HSE06@PBE predicts that a sheet of Sn2S3Se [Pmn21] (1 layer) has a calculated band gap Eg of 1.78 eV.
DFT (LDA) gives a neutral missing W atom in TaWSSe₃ [P3m1, no. 156] (24-atom cell, μi = μi(pure element)) (remark: doubtful: it includes the strain energy of another functional's geometry) an energy of formation of 5.09 eV.
GFN1-xTB (tight binding) predicts that Al₄As₃P [P4̄3m, no. 215] has a V/N of 21.5 Å³/atom.
PBE+D3 gives a sheet of InGaSSe [P3m1, no. 156] (layer count 2) (remark: doubtful) an ionization potential of 6.15 eV.
HSE03 predicts that a sheet of SnSSe [P2₁/m, no. 11] (layer count 2) has an ionization potential of 6.46 eV.
DFT-PBE predicts that the (010) surface of IrNiSi₂ [Pmc2₁, no. 26] (thickness t = 17.9 Å) has a surface energy of 2.59 J m-2.
PW91 predicts that the (110) surface of CoPt2Ni [Pmmm] (6.4 Å film) has a net magnetization of 0.90 μB per atom.
DFT-r2SCAN predicts that a neutral missing Sb atom in GeSb₂Te₄ [R3̄m, no. 166] (28-atom cell, μi = μi(pure element)) has an energy of formation of 0.38 eV.
Experiment gives Al0.5In0.5N (alloy, wurtzite, P63mc) an optical gap of 2.56 eV (film, sputtered on sapphire, degenerate n-type 10^20-10^21 cm-3, Burstein-Moss shifted). PBE0 predicts that a neutral missing In atom in InAlN₂ [I4̄2d, no. 122] (32-atom supercell) has a calculated max. energy gap near EF of 0.773 eV, a calculated occupied-unoccupied gap of 0.000 eV, a net magnetic moment of the simulation cell (spin only) of 1 μB and a maximum local spin moment of 0.175 μB.
DFT-PBE predicts that the (010) surface of FeB-type LaSi [Pnma] (4.0 Å film) has an average nearest-neighbor distance ⟨dNN⟩ of 2.694 Å, a vertical distance between the film's topmost and bottommost nuclei of 2.135 Å and a shortest nearest-neighbor distance of 2.377 Å.
DFT (LDA) gives a neutral F interstitial defect in Ge [P4₃2₁2, no. 96] (24-atom cell, μi = μi(pure element)) (remark: doubtful: it includes the strain energy of another functional's geometry) an energy of formation of -2.60 eV.
Measurements on BN (hexagonal (layered), P63/mmc) find a smallest direct gap of 6.42 eV (film, 300 K, photocurrent excitation spectroscopy). HSE06@PBE gives the (112̄0) surface of wurtzite BN (thickness t = 3.8 Å) a calculated minimum direct energy gap of 4.165 eV.
DFT-PBEsol predicts that the (100) surface of PtNi₂ [Immm, no. 71] (thickness t = 4.0 Å) has a density of states N(E) averaged over approximately EF ± 0.2 eV of 1.854 states/eV per atom, a near-EF spin polarization of -76.19 % and a maximum local spin moment of 0.876 μB.
DFT-PBEsol gives the (100) surface of PdAg3 [I4/mmm] (6.2 Å film) a density of states N(E) averaged over approximately EF ± 0.2 eV of 0.304 states/eV per atom.
When Rh (phase not stated) is measured, the work function is 4.8 eV (Richardson constant also fitted, thermionic emission). DFT-PBEsol gives the (0001) surface of hexagonal close-packed Rh (thickness t = 6.5 Å) an E_vac − EF of 5.40 eV.
DFT-r2SCAN predicts that a (11-20) film of InGaNAs (about 7 Å thick (on the ordered crystal's own axes)) has a conduction band minimum below the vacuum level of 4.53 eV.